DFT results

Compound, Space group, System, Theory, Remark, Result, observed
VTaO₅, No. 31, "(100) surface, thickness t = 7.5 Å", revPBE, doubtful: it includes the strain energy of another functional's geometry, surface energy γ 0.31 J/m2, -
ZrHf3Se8, P-4m2, "Cl substituting for Se (site 1 of 4), 12.5% Cl", r2SCAN, -, a-axis lattice constant 5.236 Å; cell length c 11.32 Å; average bond length at the dopant site (3 nearest neighbors) 2.728 Å; per-atom volume change ΔV/V0 -2.660 %, -
ordered W₀.₂₅Mo₀.₇₅Se₀.₂₅Te₁.₇₅, No. 6, -, PBE+D3(BJ), -, a-axis lattice constant 6.237 Å; b lattice parameter 3.436 Å; cell length c 13.26 Å; ρ 8.444 g/cm^3; nearest-neighbor distance averaged over all atoms 2.702 Å; β (conventional cell) 92.55 deg, -
ordered W₀.₂₅Mo₀.₇₅Se₂, No. 25, "neutral Mo_Se center (site 1 of 4), 24-atom host supercell", r2SCAN, doubtful, net spin magnetisation per cell 2 Bohr magnetons, -
Al₅GaN₆, No. 8, "neutral V_Al center (site 5 of 5), supercell size: 36 atoms, reference: pure elements", PBE, doubtful: it includes the strain energy of another functional's geometry, E_f 9.20 eV, -
ordered CdSe₀.₄Te₀.₆, No. 8, "(010) surface, thickness t = 6.9 Å", PET-OMAD-S+D3(BJ) (machine-learned potential), -, surface energy γ 0.52 J/m2, -
GaBNP, No. 187, "C_N center, 1 in every 9 substituted", PBE+D3(BJ), -, net spin magnetisation per cell 0.999 Bohr magnetons; maximum local spin moment 0.335 Bohr magnetons, -
stishovite (SiO₂), No. 136, "neutral V_Si center, 24-atom host supercell", PBEsol, "doubtful: the moment doesn't fit the electron count, so bands are partly filled on this k-mesh", theoretical largest energy gap near the Fermi level 5.437 eV; theoretical energy gap between occupied and unoccupied states 0.000 eV, "undoped SiO2 (P42/mnm): optical gap 8.75 eV (single crystal, 290 K, optical absorption threshold)"
SnTiS₄, No. 74, "(110) surface, thickness t = 7.6 Å", MACE-MPA-0 (machine-learned potential), -, surface energy γ 0.32 J/m2, -
PbSi₃O₈, No. 5, "neutral V_O center (site 4 of 4), supercell size: 24 atoms, reference: pure elements", PBEsol, -, E_f 2.50 eV, -
ordered In₀.₇₅Ga₀.₂₅Se, No. 156, "neutral V_Ga center, supercell size: 32 atoms, reference: pure elements", PBE+D3(BJ), -, E_f 2.10 eV, -
ordered CdS₀.₅Te₀.₅, No. 160, "neutral V_Cd center (next to 1 S and 3 Te), 28-atom host supercell", PBEsol, doubtful, net spin magnetisation per cell 0.500 Bohr magnetons; maximum local spin moment 0.055 Bohr magnetons, -
ordered Ga₀.₅Al₀.₅As₀.₅P₀.₅, No. 24, -, PBE+D3(BJ), doubtful: it includes the strain energy of another functional's geometry, formation energy referenced to the P4̄m2 phases of GaAlP₂ and GaAlAs₂ 3.507 meV/atom, -
SnGeSi2O8, Immm, -, MACE-MPA-0+D3(BJ) (machine-learned potential), -, transverse wave speed cT in a polycrystalline solid 5.070 km s⁻¹; Debye temperature derived from elastic moduli 794.6 K, -
AlGaNP, No. 160, "(112̄0) surface, thickness t = 6.9 Å", LDA, -, EA 4.26 eV, -
RuHfSr₂O₆, No. 87, -, PW91, -, enthalpy of formation -2.82 eV atom⁻¹, -